First-principles data

When InGaPSb (P3m1) is calculated with SevenNet-l3i5 (machine-learned potential), the volume is 28.4 Å³ per atom.

We ran SevenNet-l3i5 (machine-learned potential) on Sn3Si5 (P-43m) and found that its volume is 26.0 Å³ per atom.

When tetragonal Sc2AlN3 (#139) is calculated with PET-OMat-S (machine-learned potential), the volume is 10.7 Å³ per atom.

We ran GGA-PBEsol on rhombohedral SnGe3 (#160) and found that its volume is 25.8 Å³ per atom.

Experiment gives CaTiO3 (Pnma) a volume of 11.18 Å³/atom (diffraction). We ran MACE-MPA-0+D3(BJ) (machine-learned potential) on rhombohedral calcium titanate (#148) and found that its volume is 12.1 Å³ per atom.

In experiments on TiSe2O6 (P21/c), the volume is 13.75 Å³/atom (diffraction). We ran GGA-PBEsol on monoclinic TiSe2O6 (#14) and found that its volume is 14.1 Å³ per atom.

When monoclinic SnGeSb4Se4Te4 (#8) is calculated with rVV10, the volume is 30.7 Å³ per atom.

As measured, ZrAl3 (I4/mmm) has a volume of 17.28 Å³/atom (diffraction). When orthorhombic zirconium trialuminide (#69) is calculated with r2SCAN meta-GGA, the volume is 17.2 Å³ per atom.

When Sb2Se3 (Pnma) is measured, the volume is 26.92 Å³/atom (diffraction). We ran r²SCAN+D4 on orthorhombic antimony selenide (#62) and found that its volume is 28.1 Å³ per atom.

We ran GGA-PBE on rhombohedral TiTaSi2 (#166) and found that its volume is 16.8 Å³ per atom.

We ran PBE+D3(BJ) on rhombohedral InGaSeTe (#160) and found that its volume is 29.6 Å³ per atom.

When monoclinic In3GaN4 (#6) is calculated with PET-MAD-S 1.6 (machine-learned potential), the volume is 14.4 Å³ per atom.